Simulation summary

monoclinic zinc molybdenum oxide (ZnMoO4) (P21/c); HSE12; calculated Eg: 6.46 eV [observed: ZnMoO4 (P2/c): optical gap = 3.17 eV (at an unstated temperature, by optical absorption, on a powder of microcrystals)]
La2Mn2O3Se2 (I4/mmm); DFT (PBEsol) (remark: not the ground state); calculated Eg: 0.00 eV [observed: optical gap = 1.38 eV (powder, absorption onset)]
monoclinic Ca2IrRhO6 (C2/m); PBEsol+DMFT; calculated Eg: 0.00 eV
monoclinic SnGeS2Se2 (P21/m), sheet, 2 monolayers; HSE06 hybrid DFT; calculated Eg: 1.14 eV